At the vdW-DF-cx level, Cd2 Cl1 I3 in #166 ((0001) in-plane biaxial strain of -0.8%) shows a cell volume per atom of 33.2 Å³/atom.
According to PBE, Al3 As4 In1 in #215 (+2.25% uniaxial strain parallel to [001]) has a cell volume per atom of 25.1 Å³/atom.
At the PBEsol level, Ta1 Ti1 in #166 shows a cell volume per atom of 17.5 Å³/atom.
According to PBE, C2 Si1 W1 in #156 has a cell volume per atom of 11.7 Å³/atom.
At the PET-OMat-S (machine-learned potential) level, HfMoN2 in P-6m2 shows a cell volume per atom of 11.1 Å³/atom.
According to LDA, Hf4 N5 Zr1 in #71 has a cell volume per atom of 11.2 Å³/atom.
At the SevenNet-0+D3(BJ) (machine-learned potential) level, In3 O6 Sc1 in #164 (+1.6% uniaxial strain parallel to [11-20]) shows a cell volume per atom of 13.5 Å³/atom.
At the PBE level, Ag2 Bi1 Nb1 O6 in #148 (2 GPa) shows a cell volume per atom of 13.0 Å³/atom.
According to PBE, Al2 Lu1 O6 Y1 in #164 ((10-10) in-plane biaxial strain of -0.8%) has a cell volume per atom of 11.7 Å³/atom.
At the PBEsol level, C1 Ge1 Si4 in #156 ((0001) in-plane biaxial strain of +2%) shows a cell volume per atom of 17.6 Å³/atom.
At the PET-OMat-S (machine-learned potential) level, Ba1 Ca1 Nb2 O6 in #123 ((110) in-plane biaxial strain of +1.5%) shows a cell volume per atom of 14.0 Å³/atom.
As measured, unstrained InN (P63mc) has a volume of 15.39 Å³/atom (diffraction). According to SevenNet-l3i5+D3(BJ) (machine-learned potential), wurtzite indium nitride in #186 ((11-20) in-plane biaxial strain of +1%) has a cell volume per atom of 16.0 Å³/atom.